orthorhombic gold difluoride [Cmce] | PBEsol+SOC | calculated energy gap: 0.00 eV
LaGaSi [Pmmm] | HSE12+SOC | calculated energy gap: 0.00 eV
tetragonal Ag₂MgSr₂Ba [I4mm] | AM05 | calculated energy gap: 0.00 eV
trigonal Pb₂Ag₂LaSr [P3̄m1] | HSE06 | calculated energy gap: 0.00 eV
TaNb2Mo3 [P4/mmm], on the lattice of TaW2Mo3 | r2SCAN | calculated energy gap: 0.00 eV
monoclinic silver aluminum disulfide [C2], on the lattice of AuAlS2 | LDA | calculated energy gap: 1.18 eV [experiment: unstrained AgAlS2 (chalcopyrite, I-42d): band gap = 3.13 eV]
Zr4S2TeSe5 [P1] | HSE06+D3(BJ) | calculated energy gap: 0.71 eV
TiAgF6 [P-1], +0.5% biaxial strain in the (001) plane | HSE06 | calculated energy gap: 2.58 eV
trigonal Zn₃Hg₂MgSe₆ [P3m1] | N12-SX | calculated energy gap: 1.14 eV
orthorhombic Sn₂GaAlZn₄Ba₂ [Amm2] | GAM | calculated energy gap: 0.00 eV
monoclinic HgCu₂GeTe₂SSe [Cm], +2.4% uniaxial strain along [001] | LDA | calculated energy gap: 0.00 eV
triclinic Ga₂ZnSTe₂Se [P1] | PBEsol+D3(BJ) | calculated energy gap: 0.92 eV
cubic GaCuPdIr [F4̄3m], -2% biaxial strain in the (001) plane | rSCAN | calculated energy gap: 0.00 eV
orthorhombic Zr₂SiGeTeSe [Pmm2] | r2SCAN | calculated energy gap: 0.00 eV
triclinic Au₂SbAsS₄ [P1], -2% biaxial strain in the (010) plane | HSE06 | calculated energy gap: 1.70 eV
orthorhombic ruthenium aluminide [Cmme] | HSE06 | calculated energy gap: 0.00 eV [experiment: RuAl (Pm-3m): band gap = 0 eV (metallic, no gap)]
BaSrTe2 [R3m] | rev-vdW-DF2 | calculated energy gap: 1.66 eV
orthorhombic Ga₂InAg [Pmm2], on the lattice of AgInSn2 | HSE06 (remark: doubtful: it relaxed to a cell whose proportions differ from the given one's by over 8%) | calculated energy gap: 0.00 eV
tetragonal ZnPb₄S₃Se₂ [I4mm] | HSE06 | calculated energy gap: 0.92 eV
orthorhombic Sn₂Ni₃Cu₃ [Fmmm], -3% biaxial strain in the (100) plane | HSE06 | calculated energy gap: 0.00 eV
triclinic Zn₃Mg₃S₂Se₂Te₂ [P1] | HSE06 | calculated energy gap: 2.23 eV
rhombohedral CdPdInBa [R3m] | r²SCAN+SOC | calculated energy gap: 0.00 eV
hexagonal Pd₂Ba [P6/mmm] | HSE06 | calculated energy gap: 0.00 eV
monoclinic Bi₃Sn₄Mg₂As [Cm] | TASK | calculated energy gap: 0.00 eV